{"compound": "ordered Bi2Se0.5S2.5", "space_group": "Pm, No. 6", "system": "sheet, 1 layer", "method": "revPBE+D3", "remark": "doubtful: it includes the strain energy of another functional's geometry", "formation energy [eV/atom]": -0.4}
{"compound": "Ge3Sb2SeS2Te3", "space_group": "Cm, No. 8", "method": "LDA", "remark": "doubtful: it includes the strain energy of another functional's geometry", "formation energy [eV/atom]": -0.1}
{"compound": "Ag4NaKS3", "space_group": "Cm, No. 8", "method": "r2SCAN", "formation energy [eV/atom]": -0.6}
{"compound": "Ni2FeMn", "space_group": "P4mm, No. 99", "method": "PET-OMat-S (machine-learned potential)", "formation energy [eV/atom]": 0.0}
{"compound": "PtSn3Se8", "space_group": "C2/m, No. 12", "method": "LDA", "remark": "doubtful: it includes the strain energy of another functional's geometry", "formation energy [eV/atom]": -0.4}
{"compound": "NiNa2Cl4", "space_group": "Pbam, No. 55", "method": "PBE", "formation energy [eV/atom]": -1.3}
{"compound": "ZrTe5", "space_group": "Cmcm", "system": "sheet, 1 layer", "method": "r2SCAN+D3(BJ)", "formation energy [eV/atom]": -0.5}
{"compound": "WTeSe", "space_group": "Pm, No. 6", "method": "r2SCAN", "remark": "doubtful: it includes the strain energy of another functional's geometry", "formation energy [eV/atom]": -0.3}
{"compound": "InGa2Al2As4P", "space_group": "Cm", "method": "WC", "remark": "doubtful: it includes the strain energy of another functional's geometry", "formation energy [eV/atom]": -0.4}
{"compound": "ordered Ga0.4Al0.6P0.8As0.2", "space_group": "Cm, No. 8", "method": "PBEsol", "formation energy [eV/atom]": -0.5}
{"compound": "TiSe", "space_group": "P63/mmc, No. 194", "method": "SevenNet-0 (machine-learned potential)", "formation energy [eV/atom]": -1.1, "expt.": "TiSe (phase not stated): formation enthalpy = -222 kJ/mol (298.15 K, provisional value, uncertainty 42 kJ/mol, phase homogeneity range uncertain, calorimetry)"}
{"compound": "VNbC", "space_group": "P3m1, No. 156", "method": "PBEsol", "formation energy [eV/atom]": -0.5}
{"compound": "CrLaGe3", "space_group": "P63/mmc, No. 194", "method": "LDA", "remark": "doubtful: it includes the strain energy of another functional's geometry", "formation energy [eV/atom]": -0.5}
{"compound": "InY7O12", "space_group": "Pm, No. 6", "method": "r2SCAN", "formation energy [eV/atom]": -3.6}
{"compound": "Ti2Br3Cl5", "space_group": "P1", "method": "PET-MAD-S 1.6+D3(BJ) (machine-learned potential)", "formation energy [eV/atom]": -1.8}
{"compound": "CuPt-ordered GaAlAs2", "space_group": "R3m", "method": "PBEsol", "formation energy [eV/atom]": -0.4}
{"compound": "hexagonal SnPt", "method": "r2SCAN", "formation energy [eV/atom]": -0.6, "expt.": "formation enthalpy = -117 kJ/mol (give or take 0.022, at 298 K, by direct calorimetry)"}
{"compound": "ordered SnSe0.25S0.75", "space_group": "Pm-3m, No. 221", "method": "r2SCAN", "remark": "doubtful: it includes the strain energy of another functional's geometry", "formation energy [eV/atom]": -0.4}
{"compound": "HgBrI", "space_group": "P-4m2, No. 115", "method": "MACE-MPA-0+D3(BJ) (machine-learned potential)", "formation energy [eV/atom]": -0.6}
{"compound": "ordered TaWMoAs2.5P0.5", "space_group": "Cm, No. 8", "method": "r2SCAN", "remark": "doubtful: it includes the strain energy of another functional's geometry", "formation energy [eV/atom]": -0.3}
{"compound": "AlB5P5N", "space_group": "P31m, No. 157", "method": "PBEsol+D3", "remark": "doubtful: it includes the strain energy of another functional's geometry", "formation energy [eV/atom]": -0.4}
{"compound": "TiGeSi2O8", "space_group": "C2", "method": "PBEsol", "formation energy [eV/atom]": -2.6}
{"compound": "w-BN", "method": "PET-OMAD-S (machine-learned potential)", "formation energy [eV/atom]": -1.4, "expt.": "formation enthalpy = -263.2 kJ/mol (powder, 298.15 K, fluorine bomb calorimetry)"}
{"compound": "Sn6Ge3PbSi2", "space_group": "C2", "method": "PBEsol", "remark": "doubtful: it includes the strain energy of another functional's geometry", "formation energy [eV/atom]": 0.1}
{"compound": "ordered Ga0.5Al0.5Sb0.75As0.25", "space_group": "Fmm2, No. 42", "method": "PBE", "formation energy [eV/atom]": -0.2}
{"compound": "Li2O", "space_group": "Fm-3m, No. 225", "method": "vdW-DF-cx", "formation energy [eV/atom]": -1.9, "expt.": "formation enthalpy = -142.4 kcal/mol, or -2.058 eV/atom (fluorite type, 298 K)"}
{"compound": "AgO", "space_group": "P42/mmc, No. 131", "method": "MACE-MPA-0 (machine-learned potential)", "formation energy [eV/atom]": -0.2, "expt.": "Ag2O2 (P21/c): formation enthalpy = -5.8 kcal/mol (298 K)"}
{"compound": "ordered Mg0.5Zn0.5S0.25Te0.75", "space_group": "Pmm2, No. 25", "method": "LDA", "formation energy [eV/atom]": -0.7}
{"compound": "In2AlSc3N6", "space_group": "C2/m, No. 12", "method": "MACE-MPA-0 (machine-learned potential)", "formation energy [eV/atom]": -1.0}
{"compound": "ordered Na0.5Li0.5VO3", "space_group": "C2/c, No. 15", "method": "SCAN", "remark": "doubtful: it includes the strain energy of another functional's geometry", "formation energy [eV/atom]": -2.6}
{"compound": "ordered In0.5Al0.5S0.375Se0.625", "space_group": "Pm, No. 6", "method": "PBE+D3(BJ)", "formation energy [eV/atom]": -0.6}
{"compound": "ordered Hf0.5Ti0.5SnS4", "space_group": "C2/m, No. 12", "method": "LDA", "formation energy [eV/atom]": -1.0}